Computed values

We ran r²SCAN on shandite Sn$_{2}$Co$_{3}$S$_{2}$ and found that its formation energy is -0.29 eV per atom.

When Ir$_{2}$EuSi$_{2}$ (I4/mmm) is calculated with PBE+D3, the formation energy is -1.02 eV per atom.

We ran revPBE+D3 on alpha-Cr$_{2}$Zr and found that its formation energy is -0.04 eV per atom.

When A15 Nb3Al (Pm-3n) is calculated with BEEF-vdW, with its ensemble's spread, the formation energy is -0.19 eV per atom. In the lab, Nb3Al (Pm-3n) shows a formation enthalpy of -77 kJ/mol, or -0.2 eV/atom (powder, 298 K, Knudsen effusion vapour pressure).

We ran PBE+D3 on AuYGe (P6$_{3}$mc) and found that its formation energy is -0.89 eV per atom.

We ran revPBE+D3 on 2-MnP4 (P-1) and found that its formation energy is -0.51 eV per atom.

When GaHfNi$_{2}$ (Fm$\bar{3}$m) is calculated with r2SCAN+rVV10, the formation energy is -0.57 eV per atom.

We ran BLYP on Eu9MgB20O41S2 (P63/m) and found that its formation energy is -2.72 eV per atom.

We ran r2SCAN+D3 on Cr$_{2}$N (dichromium nitride) (P$\bar{3}$1m) and found that its formation energy is -0.47 eV per atom. In the lab, it shows a formation enthalpy of -30.5 kcal/mol (298 K).

When YbP (ytterbium phosphide) (Fm$\bar{3}$m) is calculated with r2SCAN+rVV10, the formation energy is -1.47 eV per atom.

We ran r²SCAN on Ag3PO4 (P-43n) and found that its formation energy is -1.22 eV per atom. Measurements on it find a formation enthalpy of -1005 kJ/mol (298 K).

We ran LDA on Cu2ZnSiS4 (Pmn21) and found that its formation energy is -0.62 eV per atom.

When C14 Fe$_{2}$Sc is calculated with vdW-DF3-opt2, the formation energy is -0.29 eV per atom.

When xenotime YPO4 (I41/amd) is calculated with GGA-PBEsol, the formation energy is -3.13 eV per atom.

When Mn$_{3}$O$_{4}$ (manganese(II,III) oxide) (I4$_{1}$/amd) is calculated with rev-vdW-DF2, the formation energy is -1.75 eV per atom. Measurements on it find a formation enthalpy of -1387.8 kJ/mol (298 K).

We ran GGA-PBEsol on GdNi (Cmcm) and found that its formation energy is -0.39 eV per atom. As measured, it has a formation enthalpy of -60 kJ/mol (by direct synthesis calorimetry).

We ran LDA on AlB2-type thorium disilicide and found that its formation energy is -0.66 eV per atom. Experimentally, ThSi2 (P6/mmm) has a formation enthalpy of -174.1 kJ/mol (hexagonal, 298 K).

We ran PET-MAD (a learned potential that was trained on r2SCAN), at its own relaxed structure and not DFT's on B2 PdAl (Pm-3m) and found that its formation energy is -0.90 eV per atom. In the lab, PdAl (phase not stated) shows a formation enthalpy of -185 kJ/mol, or -0.958 eV/atom.

We ran LDA on delta-hafnium nitride and found that its formation energy is -2.11 eV per atom. In experiments on HfN (Fm-3m), the formation enthalpy is -369.4 kJ/mol, or -1.914 eV/atom (NaCl type).

We ran GGA-PBE on ZrSeS (P3m1) and found that its formation energy is -1.47 eV per atom.

We ran r2SCAN+D3 on InTe (Fm-3m) and found that its formation energy is -0.39 eV per atom. Measurements on InTe (I4/mcm) find a formation enthalpy of -17.2 kcal/mol, or -0.373 eV/atom (298 K).

We ran rVV10 on Na3AlF6 (P21/c) and found that its formation energy is -3.28 eV per atom. Experimentally, Na3AlF6 (P21/c) has a formation enthalpy of -3305.4 kJ/mol (298 K).

We ran r2SCANh on inverse spinel magnesium indium sulfide (Imma) and found that its formation energy is -1.07 eV per atom.

When Pb$_{3}$Y$_{5}$ (P6$_{3}$/mcm) is calculated with LDA, the formation energy is -0.68 eV per atom. Experiment gives Pb3Y5 (P63/mcm) a formation enthalpy of -0.6716 eV/atom (high-temperature direct synthesis calorimetry).